DFT results

According to HSE06, Cd5OS4 in I-4m2, tetragonal has a theoretical energy band gap of 1.80 eV.

According to HSE06, Cu2HgSnSe3S in Cm, monoclinic has a theoretical energy band gap of 0.47 eV.

At the G0W0 with spin-orbit coupling level, Li2HgSnSe4 in I-42m shows a theoretical energy band gap of 2.03 eV. As measured, Li2HgSnSe4 (Pmn21) has a band gap of 1.93 eV (single crystal).

At the r²SCAN+U level, Bi3WO7 in C2, monoclinic shows a theoretical energy band gap of 1.68 eV.

According to HSE06, Pr2SeS2 in P-3m1, trigonal (remark: 4f levels left out) has a theoretical energy band gap of 2.74 eV.

According to HSE06, Rb2NaMoCl6 in Fm-3m, cubic has a theoretical energy band gap of 3.57 eV.

According to HSE06, zinc pyroarsenate in C2/m, monoclinic has a theoretical energy band gap of 4.16 eV.

According to PBEsol, epsilon-iron monosilicide has a theoretical energy band gap of 0.13 eV. As measured, it has a band gap of 0.05 eV (B20 (ε)).

At the HSE06 level, Cu2HgGeSeS3 in Cm, monoclinic shows a theoretical energy band gap of 1.02 eV.

According to DD-RSH-CAM with spin-orbit coupling, Ga2TeSe in P-6m2 has a theoretical energy band gap of 1.14 eV. When GaTe0.5Se0.5 (alloy, monoclinic, C2/m) is measured, the band gap is 1.8 eV (nanostructure, photoluminescence).

According to an optimally tuned hybrid with spin-orbit coupling, Sr2HfO4 in P4_2/ncm, tetragonal has a theoretical energy band gap of 6.32 eV.

According to r²SCAN+U, Cu5Cr2O10 in P-1, triclinic has a theoretical energy band gap of 0.56 eV.

At the HSE06 level, Ag3HgBr3 in C2/m, monoclinic shows a theoretical energy band gap of 1.51 eV.

According to HSE06, calcium pyroniobate in C2/m, monoclinic has a theoretical energy band gap of 5.71 eV. As measured, Ca2Nb2O7 (phase not stated) has a band gap of 4.3 eV (powder).

At the DD-r²SCANH with spin-orbit coupling level, half-Heusler zirconium nickel tin in F-43m, cubic shows a theoretical energy band gap of 0.75 eV. In the lab, it shows a band gap of 0.46 eV (activation of high-temperature resistivity).

At the HSE06 level, MgSb2Te4 in R-3m, rhombohedral shows a theoretical energy band gap of 0.57 eV.

According to HSE06+D3, (N2Se2S)(CF3SO3) in P2_1/c, monoclinic has a theoretical energy band gap of 2.07 eV.

According to HSE06, Na5SiAs3 in P21/c has a theoretical energy band gap of 1.56 eV.

According to HSE06, Bi2O2(TeO3) in Aem2 has a theoretical energy band gap of 3.36 eV. In the lab, it shows a band gap of 3.21 eV.

At the DD-r²SCANH with spin-orbit coupling level, CuPO4 in C2/c, monoclinic shows a theoretical energy band gap of 2.59 eV.

At the HSE06 level, NaAsTe2 in C2, monoclinic shows a theoretical energy band gap of 0.98 eV.

According to G0W0 with spin-orbit coupling, Sc2GeTe4 in C2/m has a theoretical energy band gap of 1.48 eV.

According to HSE06, LiNbO3-type zinc metagermanate in R3c, rhombohedral has a theoretical energy band gap of 3.71 eV.

According to HSE06, Ga8SbAs7 in F-43m, cubic has a theoretical energy band gap of 0.91 eV.

According to HSE06, Sr2MgUO6 in P2_1/c, monoclinic has a theoretical energy band gap of 4.04 eV.

At the HSE06 level, CuInSeS in Cc, monoclinic shows a theoretical energy band gap of 1.08 eV. Experimentally, CuInSeS (alloy, I-42d) has a band gap of 1.2 eV.

At the r²SCAN level, Rh3Sn2 in P-3m1, trigonal shows a theoretical energy band gap of 0.00 eV.

According to r²SCAN+rVV10, Sr2GeSe2S2 in Ama2 has a theoretical energy band gap of 2.58 eV.

According to HSE06, Ag2CdSiTe2Se2 in P1, triclinic has a theoretical energy band gap of 1.54 eV.

According to r²SCAN, PrAgAl2 in R-3m, rhombohedral (remark: 4f levels left out) has a theoretical energy band gap of 0.00 eV.

At the DD-r²SCANH with spin-orbit coupling level, Sr2Ti3O8 in C2/m shows a theoretical energy band gap of 3.86 eV.

According to DD-r²SCANH with spin-orbit coupling, ferroelectric orthorhombic hafnium oxide has a theoretical energy band gap of 6.83 eV. Experiment gives HfO2 (monoclinic, P21/c) a band gap of 5.7 eV.